Computed values

DFT (LDA) run on 2H-S2Sn, (0001) in-plane biaxial strain of +1% finished: lowest optical phonon at the zone centre (negative if imaginary) = 200.6 cm⁻¹
DFT-PBEsol run on GaAlN2 (P3m1), +2.4% biaxial strain in the (0001) plane finished: lattice constant a = 3.224 Å, lattice constant c = 5.036 Å, density = 4.569 g/cm³, mean distance to the nearest neighbour = 1.928 Å, shortest distance from Ga to its first shell of neighbours = 1.962 Å, longest distance from Ga to its first shell of neighbours = 1.969 Å
BLYP run on akimotoite (MgO3Si) (No. 148), at a pressure of 6 GPa (remark: doubtful) finished: hole mass (harmonic mean over directions) = 2.463 m_e
DFT-PBEsol run on LaRbS2 (No. 166) finished: mean electron mass = 0.64 m_e
revPBE run on BGaNP (No. 156) finished: mean electron mass = 0.24 m_e
DFT-PBEsol run on CuRhTi2 (No. 123) finished: density of states within about 0.2 eV of the Fermi level = 1.166 states/eV per atom, mean Fermi velocity = 2.065 10⁵ m/s, shear modulus (Hill average) = 40.36 GPa, Young's modulus (Hill average) = 112.5 GPa, elastic constant C11 = 203.4 GPa, elastic constant C12 = 164.3 GPa
DFT-PBEsol run on K2Pt (No. 225) finished: lowest optical phonon at the zone centre (negative if imaginary) = 94.32 cm⁻¹, mean lattice thermal conductivity at 300 K = 1.993 W/(m K), mean lattice thermal conductivity at 300 K with a single isotope of each element = 2.000 W/(m K)
DFT-PBEsol run on Cu2O (No. 224) (remark: doubtful) finished: static permittivity = 10.6; vs observed: static permittivity = 7.1 (cuprite)
DFT-PBE run on Pt3Zn (No. 221), using the Pt3Sn cell parameters finished: density of states within about 0.2 eV of the Fermi level = 1.054 states/eV per atom, mean Fermi velocity = 3.783 10⁵ m/s
DFT-PBEsol run on chalcopyrite CuInS2 (I-42d) finished: elastic constant C44 = 38.69 GPa, Poisson's ratio (Hill average) = 0.343, longitudinal speed of sound in a polycrystal = 4.790 km/s, transverse speed of sound in a polycrystal = 2.341 km/s, elastic Debye temperature = 284.8 K; vs observed: Debye temperature = 264 K (bulk)
DFT-PBEsol run on Al4AsP3 (No. 115) finished: static permittivity = 10.8
PBEsol on HSE06 bands+SOC run on tetragonal S2Si finished: hole mobility at 300 K (in the basal plane) = 23.84 cm²/(V s), hole mobility at 300 K (along c) = 22.14 cm²/(V s), hole mobility at 300 K (in the strained plane, on average) = 23.84 cm²/(V s), hole mobility at 300 K (normal to the strained plane) = 22.14 cm²/(V s)
PET-OMAD-S (machine-learned potential) run on L21 AlCu2Ti, at a pressure of 4 GPa finished: bulk modulus = 150 GPa
DFT-PBE run on L12 GeNi3, at a pressure of 8 GPa (remark: without LO-TO splitting) finished: top optical phonon = 311 cm-1
DFT (LDA) run on C3Hf4N (No. 221) (remark: doubtful: it includes the strain energy of another functional's geometry) finished: energy of mixing from HfC and HfN in the Fm-3m structure = -49.38 meV/atom
hybrid DFT (HSE06) run on cubic CaF2, biaxially strained by -1.5% in the (001) plane, cell otherwise fixed finished: computed smallest direct gap = 9.914 eV; vs observed: unstrained CaF2 (Fm-3m): smallest direct gap = 12.1 eV (far-UV reflectance)